formula & symmetry & observed & method & remark & formation energy [eV per atom] \\
\hline
BaNa$_{4}$CS & P$\bar{6}$m2, no. 187 & - & optB88-vdW & doubtful: it includes the strain energy of another functional's geometry & 0.0 \\
NiCuV$_{6}$ & Pm$\bar{3}$, no. 200 & - & MACE-MPA-0 (machine-learned potential) & - & 0.0 \\
ZnAgMn$_{2}$ & P4/mmm, no. 123 & - & GGA-PBE & doubtful: it includes the strain energy of another functional's geometry & 0.2 \\
ordered WNbSe$_{0.5}$Te$_{3.5}$ & P3m1, no. 156 & - & rev-vdW-DF2 & - & -0.3 \\
ordered W$_{0.25}$Mo$_{0.75}$S$_{2}$ & Pmm2, no. 25 & - & r²SCAN & doubtful: it includes the strain energy of another functional's geometry & -1.0 \\
CsCl-type ZnLa & - & formation enthalpy = -59.99 kJ/mol (powder, 298 K, solution calorimetry in liquid tin) & PET-MAD-S 1.6 (machine-learned potential) & - & -0.3 \\
ordered Sc$_{0.6}$In$_{0.4}$N & R$\bar{3}$m, no. 166 & - & GGA-PBEsol & - & -1.2 \\
CoFe$_{3}$B$_{4}$ & Pm, no. 6 & - & PET-OMat-S (machine-learned potential) & - & -0.4 \\
Zr$_{2}$CSi & Pmmn, no. 59 & - & GGA-PBE & - & -0.7 \\
Al3Ga3N4Sb2 & Amm2 & - & PET-OMAD-S (machine-learned potential) & doubtful: it includes the strain energy of another functional's geometry & -0.3 \\
Pd$_{2}$CoSi$_{6}$ & P$\bar{3}$m1, no. 164 & - & MACE-MPA-0 (machine-learned potential) & doubtful: it relaxed to a cell whose proportions differ from the given one's by over 8% & -0.3 \\
TaZnLi$_{2}$O$_{4}$ & P$\bar{6}$m2, no. 187 & - & GGA-PBE & - & -2.0 \\
La2WO6 & Ccce & La2WO6 (phase not stated): formation enthalpy = -2807 kJ/mol & LDA & doubtful: it includes the strain energy of another functional's geometry & -3.3 \\
Al$_{3}$SbP$_{2}$ & Cc, no. 9 & - & revTPSS & doubtful: it includes the strain energy of another functional's geometry & -0.4 \\
cubic perovskite ZrSrO$_{3}$ & - & ZrSrO3 (Pnma): formation enthalpy = -1767.3 kJ/mol (298 K) & SevenNet-0 (machine-learned potential) & - & -3.2 \\
Cd$_{2}$SnSeTe$_{2}$ & P$\bar{3}$m1, no. 164 & - & LDA & - & -0.3 \\
SnHfSr$_{3}$O$_{7}$ & I4mm, no. 107 & - & GGA-PBE & doubtful: it includes the strain energy of another functional's geometry & -2.7 \\
V$_{3}$Ni$_{2}$SbO$_{8}$ & C2, no. 5 & - & PBE+U & - & -1.9 \\
ordered Hf$_{0.5}$Ti$_{0.5}$S$_{2}$ & R$\bar{3}$m, no. 166 & - & MACE-MPA-0 (machine-learned potential) & - & -1.1 \\
FeLi$_{2}$P$_{2}$Se$_{6}$ & P312, no. 149 & - & GGA-PBE & doubtful: it includes the strain energy of another functional's geometry & -0.4 \\
NbPb$_{2}$ScO$_{6}$ & Pmm2, no. 25 & - & LDA & - & -2.7 \\
ScBi2AlO6 & Imm2 & - & GGA-PBEsol & doubtful: it includes the strain energy of another functional's geometry & -2.2 \\
ordered GaP$_{0.25}$As$_{0.75}$ & R3m, no. 160 & - & LAK & doubtful: it includes the strain energy of another functional's geometry & -0.5 \\
Cu$_{2}$LaSi$_{2}$ & I4/mmm, no. 139 & - & WC & doubtful: it includes the strain energy of another functional's geometry & -0.6 \\